| formula | space group | system | theory | result | expt. |
|---|---|---|---|---|---|
| Fe3Li4O8Sb | C2/m | - | PBE+U | net magnetic moment 0.19 μB/atom | - |
| ordered Ba1.5Sr0.5H3NSe6 | P-6 | external pressure of 8 GPa | r2SCAN | lattice constant a 8.069 Å; lattice constant c 8.392 Å; density 5.198 g/cm³; mean distance to the nearest neighbour 1.866 Å; shortest distance from Ba to its first shell of neighbours 3.147 Å; longest distance from Ba to its first shell of neighbours 3.640 Å | - |
| CaF6Pd | R-3 | under biaxial strain of -2% in the (0001) plane | HSE06@PBE | calculated band gap 4.49 eV | - |
| B2 InRh | - | - | MACE-MPA-0 (machine-learned potential) | volume 17.0 Å³/atom | volume = 16.32 Å³/atom (diffraction) |
| CdMgS3Zn | P3m1 | under biaxial strain of +1.2% in the (0001) plane | r2SCAN+D3(BJ) | calculated band gap 2.09 eV | - |
| Al3GaN6Sc2 | Cm | uniaxially strained by -1% along [001] | LDA | mean electron effective mass 0.30 m_e | - |
| HfMoN2 | P-3m1 | - | PET-OMat-S (machine-learned potential) | lowest optical phonon at the zone centre (negative if imaginary) 135.2 cm⁻¹ | - |
| FeMnP2 | Cc | - | PET-OMat-S (machine-learned potential) | volume 11.7 Å³/atom | - |